Computed values

Task: estimate the GFN1-xTB (tight binding) result for GaB7N8 [No. 44].
Answer: volume 10.5 Å³ per atom

Task: estimate the r2SCAN+rVV10 result for aluminum diboride [No. 191] (uniaxial strain ε = +1% along [11-20]).
Answer: calculated band gap 0.00 eV

Task: estimate the DFT-r2SCAN result for HgCd6Se7 [No. 160].
Answer: formation energy -0.68 eV per atom

Q: What does mBJ give for Mg3N2 [P-3m1] (+3% biaxial strain in the (11-20) plane)?
A: The electron effective mass is 0.24 electron masses.

Q: What does DFT-HSE06 give for Al2InMn [No. 139] (remark: doubtful)?
A: The volume is 18.3 Å³ per atom.

Q: What does r2SCAN+D3(BJ) give for SbTeSe4 [No. 15]?
A: The lattice constant a is 13.43 Å, the lattice constant b is 7.773 Å, the lattice constant c is 12.56 Å, the density is 5.824 g/cm³, the mean distance to the nearest neighbour is 2.791 Å and the β of the conventional cell is 100.4 °.

Q: What does DFT-r2SCAN give for ScCr2Ge2 [I4/mmm] (-1.5% biaxial strain in the (001) plane, other dimensions held)?
A: The mean distance to the nearest neighbour is 2.537 Å, the shortest distance from Sc to its first shell of neighbours is 2.970 Å and the longest distance from Sc to its first shell of neighbours is 3.361 Å.

Q: What does DFT-HSE06 give for moganite (silica) (+3% uniaxial deformation along [100], cell otherwise fixed)?
A: The calculated smallest direct gap is 7.853 eV.
As measured, unstrained SiO2 (P42/mnm) has an optical gap of 8.75 eV (single crystal, 290 K, optical absorption threshold).

Task: estimate the PBEsol+DMFT result for Co3Mo [No. 166] (keeping the TaCo3 lattice).
Answer: largest lasting moment of a d shell in the paramagnet 0.307 μB, largest instantaneous moment of a d shell 1.783 μB and mass enhancement of the quasiparticles 1.585

Task: estimate the DFT-PBEsol result for Al3Pt2U [No. 191] (remark: not the ground state).
Answer: density of states within about 0.2 eV of the Fermi level 1.366 states/eV per atom, spin polarisation near the Fermi level 62.98 %, shear modulus (Hill average) 76.82 GPa, Young's modulus (Hill average) 197.1 GPa, elastic constant C11 231.8 GPa and elastic constant C12 99.93 GPa

Task: estimate the DFT-PBEsol result for CaAu4In2 [I4/mmm].
Answer: volume 20.2 Å³ per atom

Task: estimate the DFT (LDA) result for HgIrBa2N [No. 123].
Answer: lowest optical phonon at the zone centre (negative if imaginary) 16.42 cm⁻¹